{"compound": "CSe2", "space_group": "Pa-3", "system": "at 1 GPa", "method": "r2SCAN+rVV10", "atomic volume [Å^3/atom]": 26.8}
{"compound": "LiFeBr2I2", "space_group": "No. 5", "system": "-0.75% biaxial strain in the (001) plane", "method": "HSEsol", "calculated band gap Eg [eV]": 2.60}
{"compound": "CaLa2ZrO6", "space_group": "No. 146", "method": "HSE06 hybrid DFT", "E_form [eV atom⁻¹]": -3.53}
{"compound": "UPt2Sn", "space_group": "No. 194", "system": "+2.4% biaxial strain in the (0001) plane, other dimensions held", "method": "PBEsol+SOC", "remark": "doubtful", "D(E) averaged from about 0.2 eV below to about 0.2 eV above EF [states/eV per atom]": 1.828, "maximum spin magnetic moment on a single atom [μ_B]": 0.763, "maximum absolute site-resolved orbital moment m_orb [μ_B]": 0.750}
{"compound": "CrMn3Ni2", "space_group": "No. 38", "system": "+2.4% biaxial strain in the (001) plane", "method": "DFT (PBEsol)", "calculated band gap Eg [eV]": 0.00}
{"compound": "MgSc2Rh", "space_group": "No. 123", "method": "MACE-MPA-0 (machine-learned potential)", "second-order elastic constant C44 [GPa]": 37.12, "Poisson's ratio νH in the Hill approximation": 0.334, "polycrystalline P-wave velocity [km/s]": 4.647, "shear sound speed (polycrystalline) [km/s]": 2.323, "Debye temperature ΘD from the average sound velocity [K]": 285.7}
{"compound": "GeBi2Sb2S7", "space_group": "No. 164", "method": "r2SCAN meta-GGA", "harmonic mean of the directional hole effective masses [m_0]": 0.693}
{"compound": "Ga4SSe5", "space_group": "No. 12", "method": "r2SCAN meta-GGA", "D(E) averaged from about 0.2 eV below to about 0.2 eV above EF [states/eV per atom]": 0.099}
{"compound": "In2SnS5", "space_group": "No. 1", "method": "PBEsol+D3", "remark": "doubtful: it includes the strain energy of another functional's geometry", "E_form [eV atom⁻¹]": -0.44}
{"compound": "Mn3Ir", "space_group": "No. 194", "system": "at 2 GPa", "method": "SevenNet-l3i5 (machine-learned potential)", "second-order elastic constant C44 [GPa]": 79.63, "Poisson's ratio νH in the Hill approximation": 0.401, "polycrystalline P-wave velocity [km/s]": 5.738, "shear sound speed (polycrystalline) [km/s]": 2.334, "Debye temperature ΘD from the average sound velocity [K]": 346.6}
{"compound": "Pt7Co", "space_group": "No. 225", "method": "HISS", "D(E) averaged from about 0.2 eV below to about 0.2 eV above EF [states/eV per atom]": 0.424, "electron spin polarization in an energy window around EF [%]": -32.56, "maximum spin magnetic moment on a single atom [μ_B]": 2.549}
{"compound": "MnScSb2", "space_group": "P-3m1", "method": "DFT (PBEsol)", "second-order elastic constant C12 [GPa]": 52.95, "second-order elastic constant C13 [GPa]": 56.63, "second-order elastic constant C33 [GPa]": 90.69, "second-order elastic constant C44 [GPa]": 75.52, "maximum spin magnetic moment on a single atom [μ_B]": 2.958, "Poisson's ratio νH in the Hill approximation": 0.261}
{"compound": "gallium bismide", "space_group": "No. 87", "system": "at 3 GPa", "method": "r2SCAN meta-GGA", "(V − V0)/V0 [%]": -5.431}
{"compound": "RbAuCl4", "space_group": "P21/c", "method": "DFT-LDA", "E_form [eV atom⁻¹]": -1.11, "measured": "RbAuCl4 (C2/c): formation enthalpy -1.06 eV/atom (isoperibol solution calorimetry)"}
{"compound": "AgMgPS2O2", "space_group": "C2", "method": "LAK", "atomic volume [Å^3/atom]": 19.1}
{"compound": "CaIn2Bi2", "space_group": "No. 194", "method": "HSE06 hybrid DFT", "calculated band gap Eg [eV]": 0.00}